Simulation summary

| crystal | space group | case | theory | remark | result | measured |
|---|---|---|---|---|---|---|
| TiMn6Sn4As2 | No. 191 | - | r2SCAN meta-GGA | - | site magnetic moment (max.) 3.60 μ_B; magnetization 0.00 T; magnitude of the spin polarization at the Fermi level 0.0 %; E(lowest non-FM order) − E(FM) -29.2 meV per magnetic atom | - |
| Li3SbO4 | No. 15 | - | r2SCAN meta-GGA | - | average volume per atom 9.4 A^3/atom | Li3SbO4 (P2/c): volume = 9.49 Å³/atom (293 K, diffraction) |
| La6CoBi2 | P4/mnc | - | r2SCAN meta-GGA | - | average volume per atom 31.7 A^3/atom | - |
| IrTe6F3 | No. 167 | - | HSE06 hybrid DFT | - | calculated minimum direct band gap 1.95 eV | - |
| AlSb2S4Br | No. 12 | - | r2SCAN+D4 | - | magnetization M 0.00 μ_B/atom | - |
| BiCu3S3 | R-3 | - | r2SCAN meta-GGA | - | average volume per atom 18.6 A^3/atom | BiCu3S3 (P212121): volume = 19.26 Å³/atom (diffraction) |
| ScFe2Ga | No. 225 | non-spin-polarized | r2SCAN meta-GGA | - | density 7.19 g cm⁻³; cohesive energy per atom 3.84 eV atom⁻¹; D(EF) 2.236 per eV per atom | - |
| ZrVFe4Sn2 | No. 123 | - | DFT-LDA | the magnetic order is undecided | magnetization M 0.00 μ_B/atom | - |